DFT results

GGA-PBEsol gives Nb2O5 (diniobium pentoxide) in P2/m, #10 an average volume per atom of 14 Å3/atom. In the lab, Nb2O5 (C2/c) shows a volume of 11.91 Å³/atom (diffraction).

PET-MAD-S 1.6 (machine-learned potential) predicts that cubic barium metatitanate in Pm-3m, #221 has an average volume per atom of 13 Å3/atom. Experimentally, it has a volume of 12.89 Å³/atom (diffraction).

DFT-LDA predicts that Hf2IrAgSn2 in R3m, #160 (-0.8% strain applied along the [1-100] axis) has an average volume per atom of 21 Å3/atom.

r2SCAN meta-GGA predicts that ZrOS (zirconium oxide sulfide) in F-43m, #216 has an average volume per atom of 16 Å3/atom. Experiment gives ZrOS (P213) a volume of 15.40 Å³/atom (diffraction).

EAM (force field) predicts that Co2NiCu3 in P-3m1, #164 has an average volume per atom of 11 Å3/atom.

MACE-MPA-0 (machine-learned potential) gives KGdIr2S6 in P4/mmm (at 1 GPa) an average volume per atom of 20 Å3/atom.

r²SCAN+D3(BJ)-ATM gives TaNb3P4 in C2, #5 ((001) biaxial strain, ε = -3%) an average volume per atom of 15 Å3/atom.

GGA-PBEsol gives Cu2CoPtAl4 in Cmmm an average volume per atom of 13 Å3/atom.

GGA-PBE gives CuBiOTe in P4/nmm, #129 (+1.5% strain applied along the [001] axis) an average volume per atom of 20 Å3/atom.

GGA-PBEsol gives CrCuO2 in R-3m (at 10 GPa) an average volume per atom of 10 Å3/atom. In the lab, CrCuO2 (R-3m) at ambient pressure shows a volume of 10.91 Å³/atom (diffraction).

PBEsol+D3(BJ) gives HfTiSi2 in P21/m an average volume per atom of 15 Å3/atom.

GGA-PBEsol predicts that W3MoO12 in Cm (at 5 GPa) has an average volume per atom of 14 Å3/atom.